When undoped CdGeP2 (I-42d) is measured, the band gap is 1.8 eV. DFT (r2SCAN) predicts that Fe substituting for Cd in chalcopyrite CdGeP2 in I-42d (1 in 8) has a calculated width of the largest electronic gap close to E_F of 0.571 eV and a calculated highest occupied to lowest unoccupied eigenvalue gap of 0.571 eV.
DFT (r2SCAN) gives Sn substituting for Zr (6-fold site) in Zr3AlC2 MAX phase (1 out of 18) a mean density of states in a window of roughly ±0.4 eV centred on E_F of 0.277 states/eV per atom.
DFT (LDA) predicts that NbRuAl2 in P4/mmm, no. 123 has a mean density of states in a window of roughly ±0.4 eV centred on E_F of 0.570 states/eV per atom.
DFT (r2SCAN) predicts that dicalcium aluminate in Fmmm, no. 69 has a calculated width of the largest electronic gap close to E_F of 4.180 eV and a calculated highest occupied to lowest unoccupied eigenvalue gap of 4.180 eV.
DFT-PBEsol gives the Np2NSb (11-20) surface in R-3m, no. 166 (10.0 Å thin film) an avg. NN distance r_NN of 2.500 Å, a z_max − z_min of the slab's atomic positions of 8.276 Å and a min. internuclear distance of 2.217 Å.
WC predicts that Mg3Cd2BeS3Te3 in Cm, no. 8 has a ΔE_f of -0.79 eV per atom.
hybrid DFT (HSE06) gives As substituting for Sn (12-fold site) in Mn3Sn2Se2 in R-3m, no. 166 (1 out of 8) a total spin moment per cell of 39.08 μ_B and a max. atomic spin moment m_s of 3.518 μ_B.
DFT (r2SCAN) gives Hf2Ni4ZnAl in P-3m1 a ΔE_f of -0.54 eV per atom.
DFT-PBEsol predicts that the vanadium(III) oxyfluoride (100) surface in P41212, no. 92 (9.2 Å thin film) has a surface formation energy of 0.99 J/m^2.
HSE06+D3(BJ) gives a neutral Sn interstitial in TiSnTaS6 in Cm (27-atom cell, from the pure elements) (remark: doubtful: it includes the strain energy of another functional's geometry) an energy of formation of 0.72 eV.
DFT (r2SCAN) gives Li substituting for Al in Ta3AlC2 MAX phase (1 out of 8) a unit-cell edge length a of 3.096 Å, a cell length c of 19.15 Å, a mean dopant-site bond length (CN = 12) of 2.983 Å and a per-atom volume change ΔV/V_0 of 0.295 %.
SevenNet-l3i5 (machine-learned potential) predicts that a neutral Te-on-Hg antisite in Hg2STe in I-42d, no. 122 (supercell size: 32 atoms, reference: pure elements) has an energy of formation of 0.69 eV.